Computed values

## SnNaAs (#186)
HSE results
calculated direct gap Eg^dir: 1.24 eV
observed: smallest direct gap 0.76 eV (powder, diffuse reflectance)

## TaTiScO₆ (#7)
HSE results
calculated direct gap Eg^dir: 4.82 eV
bandgap calculated with spin–orbit coupling (SOC): 4.80 eV